| formula | symmetry | system | functional | remark | result | experiment |
|---|---|---|---|---|---|---|
| C2H6Se6 | P21/c | - | rVV10 | - | direction-averaged hole mass m_h (harmonic mean) 1.720 mₑ | - |
| Rh2Ga2Sn | P-3m1, trigonal | - | vdW-DF3-opt1 | - | cell volume per atom 17.1 A^3/atom | - |
| BaSr2Bi2O6 | I4/mmm, tetragonal | - | r2SCAN | - | formation energy from the elements -2.14 eV atom⁻¹ | - |
| Sr3Cu2Fe2O5S2 | I4/mmm, tetragonal | -1% biaxial strain in the (001) plane | r2SCAN | - | cell volume per atom 14.3 A^3/atom | - |
| Sr2UCdO6 | Fm-3m, cubic | - | HSE06 | - | cell volume per atom 15.5 A^3/atom | - |
| YZn4Ga2 | Cmmm | at 5 GPa | HSE06 | - | Debye temperature from elastic constants 352.2 K | - |
| rocksalt yttrium monoselenide | - | at 3 GPa | PBEsol | - | cell volume per atom 22.3 A^3/atom | YSe (Fm-3m) at ambient pressure: volume 23.76 Å³/atom (diffraction) |
| SrMg3PbN4 | P-1, triclinic | P1 order with 27% unlike pairs | PBEsol | doubtful: it relaxed to a cell whose proportions differ from the given one's by over 8% | cell volume per atom 14.4 A^3/atom | - |